Computed values

| Crystal | Symmetry | System | measured | Theory | Remark | Result |
|---|---|---|---|---|---|---|
| InNbS3 | P2_1/m, no. 11 | -0.5% biaxial strain in the (100) plane | - | r2SCAN-L | - | average DOS within approximately ±0.2 eV of the Fermi level 0.208 states/eV per atom |
| WC | P2_13, no. 198 | - | - | r²SCAN | - | average DOS within approximately ±0.2 eV of the Fermi level 0.446 states/eV per atom; energy relative to the P4/nmm phase 526.8 meV per atom |
| fluorite-type AuIn2 | - | - | - | LDA | - | average DOS within approximately ±0.2 eV of the Fermi level 0.343 states/eV per atom; Fermi-surface average of vF 11.66 10⁵ m/s |
| TaSn2S6 | C2/m, no. 12 | - | - | HSE06+D3(BJ) | - | average DOS within approximately ±0.2 eV of the Fermi level 0.138 states/eV per atom |
| Ga4BN2As3 | R3m, no. 160 | - | - | r²SCAN | - | average DOS within approximately ±0.2 eV of the Fermi level 0.120 states/eV per atom |
| NbRuGe | P-6m2 | - | - | MS-B86bl | - | average DOS within approximately ±0.2 eV of the Fermi level 0.477 states/eV per atom; Fermi-surface average of vF 5.901 10⁵ m/s |
| Ca2RuTaO6 | C2/m, no. 12 | - | - | MS-PBEl | - | average DOS within approximately ±0.2 eV of the Fermi level 0.351 states/eV per atom; spin polarization near the Fermi level -98.16 %; highest spin moment of any atom 0.774 μ_B |
| Zr2Mo2CrC5 | R3m, no. 160 | -2% uniaxial strain along [0001] | - | r²SCAN | doubtful: the average over energy may be far from the value at the Fermi level itself, and can even change the other way | average DOS within approximately ±0.2 eV of the Fermi level 0.250 states/eV per atom |
| SrAg3Al2 | P6/mmm, no. 191 | +3% uniaxial strain along [0001] | - | PBEsol | - | average DOS within approximately ±0.2 eV of the Fermi level 0.455 states/eV per atom; uniaxial tensile stress (negative in compression) 3.104 GPa |
| Au2Ag2Ga | C2/c | - | - | HSE06 | - | average DOS within approximately ±0.2 eV of the Fermi level 0.262 states/eV per atom |
| Co2Ga2Se5 | P-3m1 | at 1.5 GPa | - | r2SCAN+rVV10 | doubtful | average DOS within approximately ±0.2 eV of the Fermi level 0.201 states/eV per atom |
| TiSnTaS6 | R3 | -0.8% biaxial strain in the (0001) plane | - | r2SCAN+D3(BJ) | - | average DOS within approximately ±0.2 eV of the Fermi level 0.198 states/eV per atom; energy difference ΔE with respect to the unstrained lattice 1.397 meV per atom; half-trace of the in-plane stress tensor (compression negative) -1.317 GPa |
| Ti3SiC4 | P-6m2, no. 187 | - | - | rev-vdW-DF2 | - | average DOS within approximately ±0.2 eV of the Fermi level 0.194 states/eV per atom |
| AuAgZn2In2 | P3m1, no. 156 | - | - | PBEsol | - | average DOS within approximately ±0.2 eV of the Fermi level 0.323 states/eV per atom |
| Pt2Mo-type VNi2 | Immm, no. 71 | +2.4% biaxial strain in the (001) plane | - | HISS | - | average DOS within approximately ±0.2 eV of the Fermi level 0.568 states/eV per atom; Fermi-surface average of vF 5.330 10⁵ m/s; energy difference ΔE with respect to the unstrained lattice 16.30 meV per atom; half-trace of the in-plane stress tensor (compression negative) 9.751 GPa |
| InPbSb | R3m, no. 160 | - | - | r²SCAN | - | average DOS within approximately ±0.2 eV of the Fermi level 0.370 states/eV per atom |
| Ba2FePbO6 | Fm-3m, no. 225 | at 6 GPa | - | PBEsol+U | not the ground state | average DOS within approximately ±0.2 eV of the Fermi level 0.130 states/eV per atom; spin polarization near the Fermi level 97.79 %; highest spin moment of any atom 3.670 μ_B |
| YOs2 | Fd-3m, no. 227 | - | - | PBEsol | - | average DOS within approximately ±0.2 eV of the Fermi level 1.022 states/eV per atom |
| VC | P-6m2 | - | - | PBEsol+SOC | - | average DOS within approximately ±0.2 eV of the Fermi level 0.783 states/eV per atom; highest spin moment of any atom 0.567 μ_B; highest atom-resolved orbital moment mL in absolute value 0.014 μ_B |
| TmMn2Ge2 | I4/mmm, no. 139 | -1.5% biaxial strain in the (110) plane | unstrained TmMn2Ge2 (I4/mmm): ordered moment 6.63 μB (polycrystal, for Tm, 2 K, neutron powder diffraction) | HSE03 | - | average DOS within approximately ±0.2 eV of the Fermi level 0.366 states/eV per atom; spin polarization near the Fermi level -18.95 %; highest spin moment of any atom 3.501 μ_B |
| Fe3Pt2Pd3 | P-4m2 | +4.5% biaxial strain in the (001) plane | - | PBEsol | - | average DOS within approximately ±0.2 eV of the Fermi level 0.936 states/eV per atom; spin polarization near the Fermi level -42.86 %; highest spin moment of any atom 3.017 μ_B; energy difference ΔE with respect to the unstrained lattice 33.40 meV per atom; half-trace of the in-plane stress tensor (compression negative) 7.418 GPa |
| Ni3In | Pm-3m | - | - | MS2 | - | average DOS within approximately ±0.2 eV of the Fermi level 0.544 states/eV per atom; Fermi-surface average of vF 3.255 10⁵ m/s; spin polarization near the Fermi level -48.96 %; highest spin moment of any atom 0.406 μ_B |
| BaPt3Cu2 | P6/mmm, no. 191 | +2.4% uniaxial strain along [0001] | - | mBEEF | - | average DOS within approximately ±0.2 eV of the Fermi level 0.420 states/eV per atom |
| TiAuAl | P63/mmc | +1.5% biaxial strain in the (10-10) plane | - | MS-PBEl | - | average DOS within approximately ±0.2 eV of the Fermi level 0.877 states/eV per atom; energy difference ΔE with respect to the unstrained lattice 5.200 meV per atom; half-trace of the in-plane stress tensor (compression negative) 3.454 GPa |
| TaMoRuCo5 | Pmm2, no. 25 | - | - | LDA | - | average DOS within approximately ±0.2 eV of the Fermi level 0.953 states/eV per atom |
| NpCuPO | P4/nmm, no. 129 | +0.8% uniaxial strain along [001] | - | HSE06 | - | average DOS within approximately ±0.2 eV of the Fermi level 0.108 states/eV per atom; spin polarization near the Fermi level 78.77 %; highest spin moment of any atom 2.669 μ_B |
| Ta3Cr2Mo4 | P-3m1 | +0.75% uniaxial strain along [1-100] | - | r²SCAN | - | average DOS within approximately ±0.2 eV of the Fermi level 0.560 states/eV per atom; energy difference ΔE with respect to the unstrained lattice 0.583 meV per atom; uniaxial tensile stress (negative in compression) 1.594 GPa |
| USb | P6_3/mmc, no. 194 | started as wurtzite | USb (rock-salt, Fm-3m): ordered moment 2.82 μB (for U, neutron scattering) | PBEsol | - | average DOS within approximately ±0.2 eV of the Fermi level 3.530 states/eV per atom; Fermi-surface average of vF 0.584 10⁵ m/s; spin polarization near the Fermi level 93.58 %; highest spin moment of any atom 2.460 μ_B; energy relative to the rock-salt phase 508.4 meV per atom |
| La2Ag3Al4Ge | P-4m2, no. 115 | - | - | HSE06 | - | average DOS within approximately ±0.2 eV of the Fermi level 0.328 states/eV per atom |
| TaCoNiGa | F-43m, no. 216 | - | - | HSE06 | doubtful: a missing or small moment may come from starting with too little spin, or none | average DOS within approximately ±0.2 eV of the Fermi level 0.710 states/eV per atom; Fermi-surface average of vF 2.942 10⁵ m/s |
| ZnNi5 | P6/mmm, no. 191 | - | - | HSE06 | - | average DOS within approximately ±0.2 eV of the Fermi level 0.459 states/eV per atom; spin polarization near the Fermi level -52.35 %; highest spin moment of any atom 0.886 μ_B |
| YSc2InP | P4/mmm, no. 123 | - | - | PBEsol | - | average DOS within approximately ±0.2 eV of the Fermi level 0.444 states/eV per atom |